DFT results

1. ZnNi4, thin (110)-oriented layer, film thickness ~12 Å, {210}-oriented with respect to the parent cubic axes, Pt in place of the outermost Ni: PBEsol+DMFT largest long-lived d-shell local moment in the paramagnetic state 0.454 Bohr magnetons, max. d-shell μ_inst 1.025 Bohr magnetons, mass enhancement factor 2.087
2. GaAl2As3 (P63mc), (10-10) surface, 10.4 Å film: HSEsol EA 3.77 eV
3. SrMg2AuGa (I4mm), (100) surface, 8.9 Å film: optB88-vdW E_vac − E_F 3.60 eV
4. trigonal Sn2HfBa3O9 (P-3m1, #164), Ge substitutional on Sn (Ge_Sn), 1 of 6 replaced: vdW-DF2 calculated largest energy gap near the Fermi level 2.515 eV, calculated highest occupied to lowest unoccupied eigenvalue gap 2.515 eV
5. Ta2Nb5 (R-3m), (0001) surface, 13.3 Å film: PBEsol E_vac − E_F 3.94 eV
6. hexagonal Ru6Ta7B8 (P6/m, #175), Ga substitutional on B (Ga_B) (6-fold site), 1 of 16 replaced: r2SCAN a-axis lattice constant 9.476 angstrom, c-axis lattice parameter 3.204 angstrom, avg. dopant–NN distance (6 neighbors) 2.421 angstrom, relative change in volume per atom 2.170 %
7. CsCl-type RuTi, Be substitutional on Ru (Be_Ru), 1 of 16 replaced: MACE-MPA-0 (machine-learned potential) energy of substitution 1.57 eV
8. tetragonal distrontium iridium tetroxide (Sr2IrO4) (I4/mmm, #139): r2SCAN volume 13.8 Å3/atom [expt.: Sr2IrO4 (I41/acd): volume = 13.89 Å³/atom (diffraction)]
9. hexagonal AlAuSc (P-62c, #190): r2SCAN+D3(BJ)-ATM calculated band gap 0.00 eV
10. tetragonal Sn2NiSrGe (I4mm, #107), neutral Ni antisite on the Ge site (Ni_Ge), pure-element reservoirs, 25-atom supercell: BEEF-vdW (remark: doubtful: it includes the strain energy of another functional's geometry) formation enthalpy 0.57 eV
11. orthorhombic Pt2RhB (Pmmn, #59), (1 0 0) facet, 5.6-Å-thick slab: r2SCAN (remark: doubtful: the cells may differ in a second way, such as a distortion that only some of them made, so their differences needn't come from the stated change) surface formation energy 1.86 J/m2
12. γ′-GaSe (R-3m): r2SCAN+D3(BJ) G_Hill 19.59 GPa, Young's modulus (Voigt–Reuss–Hill average) 48.64 GPa, C11 99.65 GPa, C12 27.09 GPa, C13 9.60 GPa, C33 34.22 GPa
13. orthorhombic NiPS (Pca2_1, #29), (1 0 0) facet, 10.9-Å-thick slab: PBEsol mean density of states in a window of roughly ±0.2 eV centred on E_F 0.452 states/eV per atom
14. β-Ge3N4 (P63/m), Te substituting for Ge, 1 in 12: PBEsol energy of substitution 4.57 eV
15. trigonal Zn3CdS2Te2 (P3m1, #156): Stillinger-Weber (force field) K_0 78 GPa
16. cubic manganese aluminum (MnAl) (Pm-3m, #221), Mg substitutional on Al (Mg_Al), 1 of 16 replaced: PBEsol energy of substitution 1.36 eV